First-principles data

When ordered K₀.₇₅Rb₀.₂₅CdCl₃ in Im3̄m, No. 229 is calculated with MACE-MPA-0 (machine-learned potential), the volume is 29.3 Å³/atom.

When the (001) surface of AlAs in Pa-3 (3.5 Å film) is calculated with HSE06@PBE, the calculated band gap is 2.63 eV. In experiments on bulk AlAs (F-43m), the band gap is 2.16 eV.